First-principles data

Formula  Space group  System  measured  Functional  Remark  Result
triclinic C7H5Br2NO2  No. 2  +2% uniaxial strain along [010]  C7H5Br2NO2 (P-1): a = 4.259, b = 8.674, c = 12.083 Å (single crystal, 293 K, single-crystal X-ray diffraction, on the paper's own axes)  r2SCAN+D3(BJ)  -  unit-cell parameter a 4.233 Å; b-axis lattice constant 8.847 Å; c lattice constant 11.74 Å; density 2.371 g/cm3; average nearest-neighbor distance 1.238 Å; minimum first-shell distance around Br 1.893 Å
rhombohedral Hg3Te5Zn2  No. 166  -  -  DFT (PBEsol)  -  unit-cell parameter a 4.132 Å; c lattice constant 51.46 Å; density 8.972 g/cm3; average nearest-neighbor distance 2.898 Å
orthorhombic Al4As4PSb  No. 44  at 6 GPa  -  DFT (r2SCAN)  -  unit-cell parameter a 3.902 Å; b-axis lattice constant 3.911 Å; c lattice constant 29.45 Å; density 4.141 g/cm3; average nearest-neighbor distance 2.410 Å; minimum first-shell distance around Sb 2.718 Å
Li2SrCaMg2Si2N6  C2  -  -  hybrid DFT (HSE06)  -  unit-cell parameter a 5.636 Å; b-axis lattice constant 9.902 Å; c lattice constant 6.042 Å; density 3.281 g/cm3; average nearest-neighbor distance 1.942 Å; interaxial angle β in the conventional cell 97.39 deg
Zr2SnTiTe8  C2/m  -  -  r2SCAN+D3(BJ)  -  unit-cell parameter a 13.90 Å; b-axis lattice constant 8.035 Å; c lattice constant 8.224 Å; density 6.019 g/cm3; average nearest-neighbor distance 2.844 Å; interaxial angle β in the conventional cell 124.7 deg
tetragonal Al4CuIr5  No. 123  -  -  DFT (PBEsol)  -  unit-cell parameter a 2.983 Å; c lattice constant 14.89 Å; density 14.20 g/cm3; average nearest-neighbor distance 2.554 Å
monoclinic niobium ditelluride  No. 12  -  a = 19.39, b = 3.64, c = 9.38 Å (powder, X-ray diffraction, on the paper's own axes), density = 7.6 g/cm³  DFT (r2SCAN)  -  unit-cell parameter a 15.06 Å; b-axis lattice constant 3.694 Å; c lattice constant 9.606 Å; density 6.987 g/cm3; average nearest-neighbor distance 2.750 Å; interaxial angle β in the conventional cell 111.7 deg
monoclinic Hf3N5Ta2  No. 12  +1.2% biaxial strain in the (001) plane  -  DFT (r2SCAN)  -  unit-cell parameter a 10.73 Å; b-axis lattice constant 3.193 Å; c lattice constant 7.620 Å; density 14.13 g/cm3; average nearest-neighbor distance 2.209 Å; minimum first-shell distance around Ta 2.214 Å
hexagonal Be2Hf  No. 191  +1.5% uniaxial strain along [11-20]  unstrained Be2Hf (AlB2 type, P6/mmm): a = 3.788, c = 3.168 Å; unstrained Be2Hf (P6/mmm): density = 8.322 g/cm³ (X-ray density)  DFT (r2SCAN)  -  unit-cell parameter a 3.792 Å; c lattice constant 3.147 Å; density 8.264 g/cm3; average nearest-neighbor distance 2.350 Å; minimum first-shell distance around Be 2.180 Å; d_max from Be to its first coordination shell 2.206 Å
monoclinic HfS3SeTi  No. 6  +1.5% biaxial strain in the (100) plane  -  HSE06+D3  -  unit-cell parameter a 5.987 Å; b-axis lattice constant 3.591 Å; c lattice constant 6.216 Å; density 4.989 g/cm3; average nearest-neighbor distance 2.477 Å; minimum first-shell distance around S 2.449 Å
delafossite CoO2Pt  -  -  a = 2.823, c = 17.808 Å (delafossite, hexagonal setting, powder XRD)  DFT (r2SCAN)  -  unit-cell parameter a 2.826 Å; c lattice constant 17.83 Å; density 11.56 g/cm3; average nearest-neighbor distance 1.924 Å; minimum first-shell distance around O 1.898 Å; d_max from O to its first coordination shell 2.001 Å
trigonal Ga3In5SSe7  No. 156  +1.6% biaxial strain in the (0001) plane  -  HSE06+D3  -  unit-cell parameter a 3.960 Å; c lattice constant 33.47 Å; density 4.998 g/cm3; average nearest-neighbor distance 2.572 Å; minimum first-shell distance around Se 2.519 Å; d_max from Se to its first coordination shell 2.624 Å
hexagonal N8Pb3Si3  No. 174  -1.6% biaxial strain in the (0001) plane  -  hybrid DFT (HSE06)  -  unit-cell parameter a 8.211 Å; c lattice constant 3.202 Å; density 7.266 g/cm3; average nearest-neighbor distance 1.833 Å; minimum first-shell distance around Pb 2.064 Å; d_max from Pb to its first coordination shell 2.196 Å
rhombohedral Cd3MgSTe3  No. 160  -  -  DFT (r2SCAN)  -  unit-cell parameter a 4.501 Å; c lattice constant 44.11 Å; density 4.997 g/cm3; average nearest-neighbor distance 2.712 Å
inverse spinel magnesium orthotitanate  No. 74  -1.5% biaxial strain in the (010) plane  unstrained Mg2TiO4 (Fd-3m): density = 3.52 g/cm³ (single crystal, synthetic octahedral crystals, specific gravity)  DFT (PBEsol)  -  unit-cell parameter a 5.841 Å; b-axis lattice constant 6.016 Å; c lattice constant 8.346 Å; density 3.635 g/cm3; average nearest-neighbor distance 1.955 Å; minimum first-shell distance around Mg 1.950 Å
monoclinic Hf2S4Se2Ti  No. 8  +1% biaxial strain in the (001) plane  -  HSE06+D3  -  unit-cell parameter a 18.79 Å; b-axis lattice constant 3.624 Å; c lattice constant 6.070 Å; density 5.551 g/cm3; average nearest-neighbor distance 2.502 Å; minimum first-shell distance around Ti 2.437 Å
hexagonal Co6Ge4Si2Zr  No. 187  -  -  DFT (r2SCAN)  -  unit-cell parameter a 4.975 Å; c lattice constant 7.592 Å; density 8.076 g/cm3; average nearest-neighbor distance 2.401 Å; minimum first-shell distance around Zr 2.591 Å; d_max from Zr to its first coordination shell 3.129 Å
cubic IrTi  No. 221  at 12 GPa  -  DFT (r2SCAN)  -  unit-cell parameter a 3.059 Å; density 13.92 g/cm3; average nearest-neighbor distance 2.649 Å; minimum first-shell distance around Ir 2.649 Å; d_max from Ir to its first coordination shell 2.649 Å; relative volume change -4.540 %
Ga3As2Sb  P31m  -  -  DFT (r2SCAN)  -  unit-cell parameter a 7.108 Å; c lattice constant 6.771 Å; density 5.388 g/cm3; average nearest-neighbor distance 2.483 Å
monoclinic HfMg2N4Zr  No. 10  -2% biaxial strain in the (001) plane  -  hybrid DFT (HSE06)  -  unit-cell parameter a 5.327 Å; b-axis lattice constant 3.129 Å; c lattice constant 5.549 Å; density 7.122 g/cm3; average nearest-neighbor distance 2.200 Å; minimum first-shell distance around Zr 2.189 Å
tetragonal Ag2TiV3Zr6  No. 107  -  -  DFT (r2SCAN)  doubtful  unit-cell parameter a 4.737 Å; c lattice constant 21.23 Å; density 6.718 g/cm3; average nearest-neighbor distance 2.918 Å
orthorhombic aluminum selenide  No. 33  -  Al2Se3 (defect wurtzite, P63mc): density = 3.91 g/cm³  DFT (r2SCAN)  -  unit-cell parameter a 6.564 Å; b-axis lattice constant 11.02 Å; c lattice constant 12.19 Å; density 4.384 g/cm3; average nearest-neighbor distance 2.411 Å; minimum first-shell distance around Se 2.357 Å
tetragonal Ge2SeTe  No. 123  -  -  r2SCAN+rVV10  -  unit-cell parameter a 4.087 Å; c lattice constant 5.782 Å; density 6.050 g/cm3; average nearest-neighbor distance 2.890 Å; minimum first-shell distance around Te 2.890 Å; d_max from Te to its first coordination shell 2.891 Å
La3Cu2Ge4  C2/m  -  -  DFT (r2SCAN)  -  unit-cell parameter a 11.36 Å; b-axis lattice constant 4.247 Å; c lattice constant 8.475 Å; density 6.866 g/cm3; average nearest-neighbor distance 2.647 Å; interaxial angle β in the conventional cell 99.24 deg
hexagonal beryllium nitride  -  -1.5% biaxial strain in the (0001) plane  unstrained Be3N2 (P63/mmc): a = 2.841, c = 9.693 Å (diffraction); unstrained Be3N2 (β, hexagonal, P63/mmc): density = 2.71 g/cm³ (theoretical (X-ray) density)  hybrid DFT (HSE06)  -  unit-cell parameter a 2.787 Å; c lattice constant 9.751 Å; density 2.787 g/cm3; average nearest-neighbor distance 1.670 Å; minimum first-shell distance around N 1.609 Å; d_max from N to its first coordination shell 1.781 Å
orthorhombic MoTaW5  No. 42  -  -  DFT (r2SCAN)  -  unit-cell parameter a 3.179 Å; b-axis lattice constant 4.511 Å; c lattice constant 31.46 Å; density 17.61 g/cm3; average nearest-neighbor distance 2.733 Å; minimum first-shell distance around Ta 2.759 Å
orthorhombic C6H3I3  No. 19  -  a = 4.329, b = 14.224, c = 14.515 Å (161 K, diffraction, on the paper's own axes)  HSE06+D3  -  unit-cell parameter a 4.519 Å; b-axis lattice constant 14.43 Å; c lattice constant 14.67 Å; density 3.165 g/cm3; average nearest-neighbor distance 1.409 Å; minimum first-shell distance around C 1.081 Å
monoclinic Ir2Pt2Rh3  No. 12  -  -  DFT (r2SCAN)  -  unit-cell parameter a 8.620 Å; b-axis lattice constant 3.850 Å; c lattice constant 6.088 Å; density 17.99 g/cm3; average nearest-neighbor distance 2.694 Å; interaxial angle β in the conventional cell 98.24 deg
orthorhombic C6H6N2O2  No. 33  at 2 GPa  C6H6N2O2 (Pna21): a = 13.467, b = 11.722, c = 3.737 Å (100 K, diffraction, on the paper's own axes)  HSE06+D3  -  unit-cell parameter a 13.49 Å; b-axis lattice constant 11.35 Å; c lattice constant 3.484 Å; density 1.720 g/cm3; average nearest-neighbor distance 1.135 Å; minimum first-shell distance around N 1.016 Å
cubic Al2CMo3  No. 213  +0.8% uniaxial strain along [111]  unstrained Al2CMo3 (P4132): a = 6.864 Å (single crystal, 300 K)  DFT (r2SCAN)  -  unit-cell parameter a 6.865 Å; density 7.263 g/cm3; average nearest-neighbor distance 2.285 Å; minimum first-shell distance around Al 2.551 Å; strain averaged over the two transverse directions -0.216 %
orthorhombic Cu3La2PtY2  No. 25  Pmm2 order with 25% unlike pairs  -  DFT (r2SCAN)  -  unit-cell parameter a 3.848 Å; b-axis lattice constant 4.510 Å; c lattice constant 10.82 Å; density 7.442 g/cm3; average nearest-neighbor distance 2.854 Å
Pt2NiSi3  R3m  -1% biaxial strain in the (11-20) plane  -  DFT (r2SCAN)  -  unit-cell parameter a 3.763 Å; c lattice constant 22.13 Å; density 9.670 g/cm3; average nearest-neighbor distance 2.366 Å; minimum first-shell distance around Pt 2.338 Å; d_max from Pt to its first coordination shell 2.691 Å